| Compound | Symmetry | Case | experimental value | Functional | Remark | Result |
|---|---|---|---|---|---|---|
| MoSSe | - | 2D slab | - | PET-OMAD-S (machine-learned potential) | without LO-TO splitting | maximum zone-center phonon frequency (no LO-TO splitting) 432 cm⁻¹ |
| GaAl5N6 | P31m | - | - | PBEsol+D3 | - | theoretical electronic band gap 3.7 eV |
| hexagonal NaLiS2 | P6_3/mmc | +1.5% biaxial strain in the (0001) plane | - | DFT (LDA) | - | average volume per atom 19 Å³ per atom |
| CdPbSeTe | P3m1 | - | - | PET-OMat-S (machine-learned potential) | doubtful: the cell is unstable against strain in DFT | elastic stiffness constant C11 39.70 GPa; elastic stiffness constant C12 19.84 GPa; elastic stiffness constant C13 19.16 GPa; elastic stiffness constant C33 37.50 GPa; elastic stiffness constant C44 -7.36 GPa |
| L21 ZnCo2Ge | - | on the lattice of FeCo2Ge | - | SCAN | doubtful | spin polarization near the Fermi level 20.69 % |
| hexagonal Co3Cu | P-6m2 | - | - | DFT-PBEsol | without LO-TO splitting | maximum zone-center phonon frequency (no LO-TO splitting) 303 cm⁻¹ |
| tetragonal zinc chromite (ZnCr2O4) | I4_1/amd | - | - | rigid-ion Morse (force field) | doubtful | lowest ω_opt(Γ) (< 0 if imaginary) 161.0 cm⁻¹ |
| monoclinic NaSb | P2_1/c | -0.8% biaxial strain in the (100) plane | unstrained NaSb (P21/c): volume = 29.80 Å³/atom (diffraction) | DFT-r2SCAN | - | average volume per atom 29 Å³ per atom |
| tetragonal BaSrBiCl | P4/mmm | - | - | DFT (LDA) | - | theoretical electronic band gap 0.0 eV |
| trigonal GeSi2C2Sn | P3m1 | - | - | MS2 | doubtful: it includes the strain energy of another functional's geometry | formation energy 0.1 eV per atom |
| rock-salt ScN | Fm-3m | - | density = 4.2 g/cm³, a = 4.498 Å (powder X-ray diffraction) | DFT-PBEsol | - | mass density 4.378 g/cc; avg. NN distance rNN 2.236 Å; cell length a 4.473 Å; mean distance between the scandium site and the 6 closest atoms 2.236 Å |
| monoclinic Na3Mn2PdO6 | C2/m | - | - | PBE+U | - | cell length a 5.570 Å; b-axis length 9.222 Å; lattice constant c 5.757 Å; β (conventional cell) 110.5 degrees |